DFT results

CaLa$_{2}$TiO$_{6}$(11$\bar{2}$0) surface in R$\bar{3}$, #148 / r2SCAN (remark: perhaps lowered by a distortion) / surface energy per unit area 0.88 J/m²
ZnTe, doped with 10^17.26 cm⁻³ P and 10^17.5 cm⁻³ S, grown at 1000 °C with anion share 0.2 / VASP (PBEsol) / log10 of the p-type carrier density in 1/cm³ 18.46 / log10 of the compensating charge density in e/cm³ 14.44 / solid solubility as log10(atoms/cm³) 20.35 / dopant supersaturation -0.825 eV
KLuS$_{2}$ in R$\bar{3}$m, #166 / r²SCAN+rVV10 / calculated energy gap 2.61 eV; vs experiment: optical gap 4.03 eV (at room temperature, by photoluminescence excitation, on Eu-doped single-crystalline platelets)
La$_{2}$Rh$_{3}$Si$_{5}$ in Ibam, #72 / r2SCAN / magnetic moment per atom 0.00 Bohr magnetons per atom
MoS2: monolayer MoS2 with 1 Mo and 2 S removed, structure d8936a / our DFT code (PBEsol) / energy referenced to the starting point 0.99 eV
PrAlH$_{6}$ in R$\bar{3}$m, #166 / the free ion's multiplets / effective magnetic moment of the free f ion at 300 K 3.6 μB
CaScPt in I4/mmm, #139, H at an interstitial site (H$_{i}$) / r2SCAN / E$_{bind}$ (single H interstitial) 0.75 eV / partial atomic volume of a single added H atom -1.3 Å3 / H-induced change in net cell magnetic moment (one atom added) 0.00 μB
defect chalcopyrite ZnAl$_{2}$Se$_{4}$ / r²SCAN+rVV10 / calculated density 4.35 g/cc / decomposition energy (negative if stable) -28 meV/atom / E$_{coh}$ 3.83 eV per atom; vs experiment: density 4.37 g/cm³ (direct experimental density, not x-ray)
CsTh$_{2}$Pa$_{2}$As$_{5}$ in R$\bar{3}$m, #166 / PBE / calculated density 8.16 g/cc / decomposition energy (negative if stable) 52 meV/atom / E$_{coh}$ 5.24 eV per atom / DOS at E$_{F}$ 0.90 per eV per atom
fcc Pb(110) surface / PBE / surface energy per unit area 0.33 J/m²; vs experiment: Pb (fcc, Fm-3m): mean surface energy 0.56 J/m²
Si: silicon with 1 B and 1 Sn added, and 3 Si removed, in charge state −1, structure 543c0b / r2SCAN / energy referenced to the starting point -1.07 eV
LiYSn(111) surface in F$\bar{4}$3m, #216 / PBE / surface energy per unit area 0.74 J/m²
NiAs-type RhBi in P63/mmc, (10-11) surface / PBE / surface energy per unit area 0.64 J/m²
NaLuO$_{2}$ in C2/c, #15 / r2SCAN / electronic dielectric permittivity ε$_{el}$ (r2SCAN meta-GGA) 3.52
ZnAl$_{2}$Te$_{4}$ in I$\bar{4}$, #82 / an optimally tuned hybrid with spin-orbit coupling / calculated energy gap 2.63 eV
BaYCuTe$_{3}$ in Cmcm, #63 / HSE06 / calculated min. direct gap 1.50 eV